Calculated properties

We ran revPBE+D3 on trigonal ZnBaO2 (P3121) ((0001) in-plane biaxial strain of +1.5%) and found that its theoretical minimum direct band gap is 2.517 eV.

When rhombohedral ordered Hf0.4Zr0.4Ti0.2O2 (R-3m) is calculated with PBEsol0, the theoretical minimum direct band gap is 4.448 eV.

When spinel CdY2S4 (Fd-3m) ((001) in-plane biaxial strain of -3%) is calculated with PBE0, the theoretical minimum direct band gap is 2.781 eV.

When α-quartz SiO2 (P3221) is calculated with HSE06@PBE, the theoretical minimum direct band gap is 7.734 eV. When SiO2 (P42/mnm) is measured, the optical gap is 8.75 eV (single crystal, 290 K, optical absorption threshold).

When orthorhombic Ti2N2FBr (Pmm2) is calculated with PBE+D3(BJ), the theoretical minimum direct band gap is 0.595 eV.

When CaCdZnS3 (P3m1) is calculated with HSE06, the theoretical minimum direct band gap is 2.419 eV.

We ran LDA on NaF (Fm-3m) (on the lattice of AgF) and found that its theoretical minimum direct band gap is 5.474 eV. In experiments on unstrained NaF (NaCl structure, Fm-3m), the band gap is 11.6 eV.

We ran GW (G0W0 from PBE) on tetragonal NbScO4 (P-4m2) (under an applied pressure of 2 GPa) and found that its theoretical minimum direct band gap is 3.132 eV. Measurements on NbScO4 (monoclinic wolframite-type, P2/c) at ambient pressure find a band gap of 4.8 eV (powder, UV-vis diffuse reflectance).

When cubic TlCl (Fm-3m) is calculated with revPBE, the theoretical minimum direct band gap is 2.955 eV. In the lab, TlCl (Pm-3m) shows a smallest direct gap of 3.42 eV.

When trigonal Ga3P2As (P3m1) ((0001) in-plane biaxial strain of -0.8%) is calculated with HSE06@PBE, the theoretical minimum direct band gap is 2.180 eV.

We ran GGA-PBEsol on rhombohedral Sc2CS (R3m) (in the Ga2CS lattice) and found that its theoretical minimum direct band gap is 0.477 eV.

We ran LDA on orthorhombic ordered YSc2.5In0.5N4 (Cmmm) (strained +2.25% in shear between [010] and [001]) and found that its theoretical minimum direct band gap is 0.331 eV.

When trigonal ordered In0.75Ga0.25Se (P3m1) is calculated with PBE+D3(BJ), the theoretical minimum direct band gap is 0.249 eV.

We ran GW (G0W0 from PBE) on Janus SnSSe (P3m1) (under an applied pressure of 1 GPa) and found that its theoretical minimum direct band gap is 1.822 eV.

When trigonal GaAl4InN6 (P3m1) is calculated with HSE06@PBE, the theoretical minimum direct band gap is 2.705 eV.

We ran AM05 on monoclinic GaAlO3 (C2/m) (-2% biaxial strain in the (001) plane) and found that its theoretical minimum direct band gap is 3.770 eV. In the lab, GaAlO3 (alloy, R-3c) shows a band gap of 6.45 eV (film, XPS energy-loss onset).

When orthorhombic ordered Mg0.4Zn0.6O (Immm) (under an applied pressure of 4 GPa) is calculated with GGA-PBE, the theoretical minimum direct band gap is 0.771 eV. Experiment gives Mg0.4Zn0.6O (alloy, wurtzite, P63mc) an optical gap of 4.35 eV (film, 298 K, approximate, excitonic absorption edge, barrier layers, optical transmittance).

When Ba3ZrSn2O9 (Pmmm) (on the lattice of Pb3ZrSn2O9) is calculated with r²SCAN, the theoretical minimum direct band gap is 2.820 eV.

When rhombohedral ordered Ga0.5Al0.5As0.25Sb0.75 (R3m) (uniaxial strain ε = -1.5% along [0001]) is calculated with B3LYP, the theoretical minimum direct band gap is 1.346 eV.

We ran HSE06@PBE on hexagonal WO3 (P6/mmm) (strained +1.5% in shear between [11-20] and [1-100]) and found that its theoretical minimum direct band gap is 2.880 eV. In the lab, unstrained WO3 (P21/c) shows a smallest direct gap of 3.5 eV (direct optical gap, photoelectrochemical).

We ran PBE0 on tetragonal B2AsSb (P-4m2) and found that its theoretical minimum direct band gap is 2.185 eV.

When trigonal ordered Mg0.25Cd0.25Zn0.5O (P3m1) (under an applied pressure of 8 GPa) is calculated with GW (G0W0 from PBE), the theoretical minimum direct band gap is 1.528 eV.

When fergusonite NbLaO4 ((001) in-plane biaxial strain of +3%) is calculated with WC, the theoretical minimum direct band gap is 4.048 eV. When NbLaO4 (C2/c) is measured, the optical gap is 4.35 eV (from a fit that allows for excitons, at an unstated temperature, by diffuse reflectance, on a powder).

We ran HSE06@PBE on Pb2ZrSnO6 (P4/mmm) and found that its theoretical minimum direct band gap is 3.569 eV.

When half-Heusler NiTiSi ((110) plane strained biaxially by -3.6%, remaining dimensions unchanged) is calculated with GW (G0W0 from PBE), the theoretical minimum direct band gap is 1.921 eV.

We ran rev-vdW-DF2 on hexagonal AlSc2B3N6 (P-6) (in the Ga2AlB3N6 lattice) and found that its theoretical minimum direct band gap is 1.839 eV.

When orthorhombic ordered In0.5Ga0.5Se (I222) ((001) in-plane biaxial strain of +1%) is calculated with HSE06@PBE, the theoretical minimum direct band gap is 0.589 eV.

When orthorhombic MgCa3F8 (Cmmm) is calculated with LDA, the theoretical minimum direct band gap is 6.225 eV.

We ran GW (G0W0 from PBE) on zinc-blende GaN (F-43m) and found that its theoretical minimum direct band gap is 2.413 eV. In experiments on GaN (F-43m), the band gap is 3.3 eV (zincblende, low temperature).

When monoclinic GeSiN2O (Cm) ((001) in-plane biaxial strain of +1%) is calculated with LDA, the theoretical minimum direct band gap is 3.412 eV.

When monoclinic GeSi2O6 (C2) is calculated with PBEsol0, the theoretical minimum direct band gap is 7.375 eV.

When cubic perovskite AlLaO3 (uniaxial strain ε = +3% along [110]) is calculated with HSE06@PBE, the theoretical minimum direct band gap is 4.975 eV. In experiments on unstrained AlLaO3 (R-3c), the band gap is 5.6 eV (single crystal, optical measurement).